intermetallic NbAgCu₄ (No. 216) was studied in optB88-vdW, where its volume equals 13.7 Å³ per atom.
TiIrCuAl6 (P4mm) was studied in r²SCAN, where its volume equals 17.4 Å³ per atom.
Within GGA-PBEsol, intermetallic Pd₂Tl₃ (No. 164) (biaxial ε_∥ = -0.8%, (10-10) plane) is found to have a volume of 21.4 Å³ per atom.
intermetallic NbAl (No. 227) was studied in SevenNet-0 (machine-learned potential), where its volume equals 17.6 Å³ per atom.
intermetallic ZrPtRuZn (No. 216) was studied in PET-OMat-S (machine-learned potential), where its volume equals 16.1 Å³ per atom.
beryllium mercury zinc selenide (Be₂HgZnSe₄) (No. 156) was studied in GGA-PBEsol, where its volume equals 20.9 Å³ per atom.
Within r²SCAN, intermetallic FeAl₂ (No. 69) (remark: doubtful) is found to have a volume of 15.3 Å³ per atom.
Within HSE06, intermetallic TaNb₂Mo₂Rh (No. 107) is found to have a volume of 16.3 Å³ per atom.
Within r²SCAN, rhodium gallium sulfide (RhGaS) (No. 31) (-1% [010] uniaxial strain) is found to have a volume of 16.2 Å³ per atom.
Experiment gives SnO2 (P42/mnm) a volume of 11.92 Å³/atom (diffraction). Within GGA-PBEsol, cassiterite (SnO₂) is found to have a volume of 12.2 Å³ per atom.
barium magnesium phosphide (BaMg₂P₂) (No. 139) was studied in r²SCAN, where its volume equals 24.1 Å³ per atom.
Within HSE06, Zn₆Te₅O (No. 6) is found to have a volume of 25.8 Å³ per atom.
Within HSE06, intermetallic V₁₀InGa (No. 12) (biaxial ε_∥ = -2%, (100) plane) is found to have a volume of 13.5 Å³ per atom.
Experiment gives C2HgN2 (I-42d) at ambient pressure a volume of 20.90 Å³/atom (diffraction). Within r2SCAN+rVV10, C₂HgN₂ (No. 122) (at 0.5 gigapascals) is found to have a volume of 18.9 Å³ per atom.
In experiments on TaS2 (Fmm2), the volume is 35.06 Å³/atom (diffraction). Within rev-vdW-DF2, 3R-TaS₂ is found to have a volume of 19.2 Å³ per atom.
intermetallic Ru₂RhPt (No. 10) was studied in r²SCAN, where its volume equals 14.0 Å³ per atom.